Simulation summary

At the r2SCAN meta-GGA level, Mg3Sn (P63/mmc) shows a lattice constant a of 6.288 Å, a lattice constant c of 5.179 Å, a density of 3.589 g/cm³, a mean distance to the nearest neighbour of 3.127 Å and a shortest distance between two atoms of 3.121 Å.

At the DFT (PBEsol) level, orthorhombic N2 Ta1 W1 (No. 31) shows a lattice constant a of 3.057 Å, a lattice constant b of 5.143 Å, a lattice constant c of 6.184 Å, a density of 13.42 g/cm³, a mean distance to the nearest neighbour of 1.972 Å and a shortest distance between two atoms of 1.932 Å.

In experiments on AgGaTe2 (I-42d), a = 6.29, c = 11.95 Å (chalcopyrite, 298 K). According to r2SCAN meta-GGA, tetragonal AgGaTe2 (silver gallium telluride) (No. 122) has a lattice constant a of 6.362 Å and a lattice constant c of 12.12 Å.

At the DFT (PBEsol) level, tetragonal Ge1 O4 Si1 (No. 109) shows a lattice constant a of 6.096 Å, a lattice constant c of 5.576 Å, a density of 5.280 g/cm³, a mean distance to the nearest neighbour of 1.791 Å and a mean distance from Si to its 6 nearest neighbours of 1.805 Å.

According to DFT (PBEsol), Mn substituting for Zn (site 2 of 3) in MgZnO2 (Cm) (1 in 6) has a lattice constant a of 16.92 Å, a lattice constant b of 3.276 Å, a lattice constant c of 5.162 Å, a mean distance from the doped site to its 4 nearest neighbours of 2.025 Å and a change in volume per atom of 0.768 %.

At the r2SCAN meta-GGA level, orthorhombic N2 Nb1 Ta1 (No. 36) shows a lattice constant a of 5.762 Å, a lattice constant b of 5.889 Å and a lattice constant c of 5.100 Å.

According to DFT (PBEsol), orthorhombic Mo1 N3 Ti2 (No. 71) has a lattice constant a of 2.961 Å, a lattice constant b of 4.228 Å, a lattice constant c of 9.067 Å, a density of 6.837 g/cm³, a mean distance to the nearest neighbour of 2.089 Å and a mean distance from Mo to its 6 nearest neighbours of 2.153 Å.

At the DFT (PBEsol) level, tetragonal Ba1 P2 Ru2 (No. 139) shows a lattice constant a of 4.015 Å, a lattice constant c of 11.97 Å, a density of 6.911 g/cm³, a mean distance to the nearest neighbour of 2.523 Å and a shortest distance between two atoms of 2.305 Å.

At the DFT (PBE) level, a substitutional Sn impurity at the In site (SnIn) in indium antimonide-I (sublattice concentration 1/16) shows a lattice constant a of 6.656 Å, a mean distance from the doped site to its 4 nearest neighbours of 2.901 Å and a change in volume per atom of 0.733 %.

At the DFT (PBE) level, a substitutional Au impurity at the Pt site (AuPt) in orthorhombic Na2 Pt1 (No. 63) (+1.5% (10-10) epitaxial strain, dopant fraction 1/8) shows a lattice constant a of 5.014 Å, a lattice constant c of 6.226 Å, a mean distance from the doped site to its 11 nearest neighbours of 3.213 Å and a change in volume per atom of 0.476 %.

According to DFT (PBE), a substitutional Ge impurity at the Ga site (GeGa) (next to 2 P and 2 Sb) in monoclinic Al1 Ga3 P1 Sb3 (No. 8) (8.33% Ge substitution) has a lattice constant a of 14.11 Å, a lattice constant b of 4.323 Å, a lattice constant c of 7.381 Å, a mean distance from the doped site to its 4 nearest neighbours of 2.666 Å and a change in volume per atom of 0.570 %.

According to DFT (PBE), HfZr2CN2 (Immm) has a lattice constant a of 3.262 Å, a lattice constant b of 4.611 Å, a lattice constant c of 9.811 Å, a density of 9.024 g/cm³, a mean distance to the nearest neighbour of 2.283 Å and a shortest distance between two atoms of 2.273 Å.

When AgNO2 (Imm2) is measured, a = 3.528, b = 6.172, c = 5.181 Å (diffraction, on the paper's own axes) and the density is 4.45 g/cm³ (293 K). At the r2SCAN+D3(BJ) level, AgNO2 (Imm2) shows a lattice constant a of 3.202 Å, a lattice constant b of 6.358 Å, a lattice constant c of 5.120 Å, a density of 4.902 g/cm³, a mean distance to the nearest neighbour of 1.503 Å and a mean spacing of the layers of 3.179 Å.

At the DFT (PBE) level, Sb substituting for Sn in AuCuSnBi (P3m1) (1 in 9) shows a lattice constant a of 4.448 Å, a lattice constant c of 5.358 Å, a mean distance from the doped site to its 6 nearest neighbours of 2.872 Å and a change in volume per atom of 0.043 %.

According to r2SCAN meta-GGA, orthorhombic Al4 As2 P1 Sb1 (No. 25) has a lattice constant a of 4.065 Å, a lattice constant b of 8.151 Å and a lattice constant c of 5.729 Å.

According to DFT (PBE), cubic Co4 Mo1 Si4 V3 (No. 215) has a lattice constant a of 5.450 Å.

According to DFT-LDA, a substitutional As impurity at the Te site (AsTe) (next to 4 Cd) in orthorhombic Cd3 Hg1 Se2 Te2 (No. 25) (12.5% As-doped, -1% (001) epitaxial strain ({001} in tetragonal indexing)) has a lattice constant a of 4.380 Å, a lattice constant b of 4.383 Å, a lattice constant c of 12.44 Å, a mean distance from the doped site to its 4 nearest neighbours of 2.553 Å and a change in volume per atom of -0.994 %.

At the DFT (PBEsol) level, Cr substituting for Ni (site 1 of 2) in Ni2HfTiO6 (R3) (1 in 8) shows a lattice constant a of 5.141 Å, a lattice constant c of 13.63 Å, a mean distance from the doped site to its 6 nearest neighbours of 1.999 Å and a change in volume per atom of 0.274 %.

As measured, PtTe2 (P-3m1) has a = 4.026, c = 5.223 Å (trigonal 1T, single crystal, single-crystal X-ray diffraction). According to DFT (PBEsol), moncheite (platinum ditelluride) has a lattice constant a of 4.044 Å and a lattice constant c of 5.147 Å.

At the DFT (PBEsol) level, monoclinic La1 O6 Sc2 Y1 (No. 8) shows a lattice constant a of 13.39 Å, a lattice constant b of 3.464 Å, a lattice constant c of 6.356 Å, a density of 5.271 g/cm³, a mean distance to the nearest neighbour of 2.094 Å and a β of the conventional cell of 117.9 °.

According to DFT (PBE), Sc substituting for Nb (site 2 of 3) in HfNb3Al2C2 (P3m1) (1 in 12) has a lattice constant a of 3.151 Å, a lattice constant c of 14.15 Å, a mean distance from the doped site to its 3 nearest neighbours of 2.258 Å and a change in volume per atom of 0.647 %.

As measured, Ge (Fd-3m) has a = 5.66 Å. According to r2SCAN meta-GGA, diamond-cubic germanium has a lattice constant a of 5.675 Å.

Experimentally, Ag1 Li1 (CsCl type, Pm-3m) has a density of 5.99 g/cm³. At the DFT (PBE) level, hexagonal Ag1 Li1 (No. 194) shows a lattice constant a of 2.935 Å, a lattice constant c of 8.898 Å, a density of 5.744 g/cm³, a mean distance to the nearest neighbour of 2.796 Å and a shortest distance between two atoms of 2.796 Å.

Measurements on Cu2Sb (P4/nmm) find a = 4 Å (tP6) and a density of 8.339 g/cm³. At the DFT (PBE) level, cuprostibite (dicopper antimonide) shows a lattice constant a of 4.025 Å, a lattice constant c of 6.144 Å, a density of 8.305 g/cm³, a mean distance to the nearest neighbour of 2.613 Å and a shortest distance between two atoms of 2.586 Å.

As measured, TaCo3 (Pm-3m) has a = 3.67 Å (diffraction) and a density of 12.25 g/cm³ (α, Cu3Au type, X-ray density, metastable phase, X-ray diffraction). According to DFT (PBEsol), γ′-TaCo3 has a lattice constant a of 3.587 Å, a density of 12.87 g/cm³, a mean distance to the nearest neighbour of 2.537 Å and a shortest distance between two atoms of 2.537 Å.

According to r2SCAN meta-GGA, a substitutional In impurity at the Si site (InSi) in tetragonal Ge1 Si1 W1 (No. 107) (20% In substitution) has a lattice constant a of 3.304 Å, a lattice constant c of 8.154 Å, a mean distance from the doped site to its 10 nearest neighbours of 2.772 Å and a change in volume per atom of 4.270 %.

According to DFT (PBE), a substitutional C impurity at the N site (CN) (site 2 of 4) in trigonal Ga1 In3 N4 (No. 156) (25% C substitution) has a lattice constant a of 3.476 Å, a lattice constant c of 11.68 Å, a mean distance from the doped site to its 4 nearest neighbours of 2.223 Å and a change in volume per atom of 1.616 %.

When SnSe (Fm-3m) is measured, a = 5.99 Å (NaCl type, 298 K). According to DFT (PBEsol), rock-salt SnSe (Fm-3m) has a lattice constant a of 5.946 Å.

According to r2SCAN meta-GGA, trigonal Be1 Cd3 S6 Zn2 (No. 156) has a lattice constant a of 3.900 Å and a lattice constant c of 19.61 Å.

At the DFT (PBEsol) level, monoclinic Ge2 O8 Si1 Zr1 (No. 10) shows a lattice constant a of 4.452 Å, a lattice constant b of 2.928 Å, a lattice constant c of 9.055 Å, a density of 5.523 g/cm³, a mean distance to the nearest neighbour of 1.874 Å and a mean distance from Zr to its 6 nearest neighbours of 2.059 Å.

According to DFT (PBEsol), orthorhombic Mo1 Si4 W1 (No. 65) has a lattice constant a of 4.526 Å, a lattice constant b of 7.829 Å, a lattice constant c of 4.526 Å, a density of 8.120 g/cm³, a mean distance to the nearest neighbour of 2.594 Å and a shortest distance between two atoms of 2.585 Å.

According to DFT (PBEsol), ScIn2AlN4 (Cmmm) has a lattice constant a of 6.323 Å, a lattice constant b of 8.938 Å and a lattice constant c of 3.178 Å.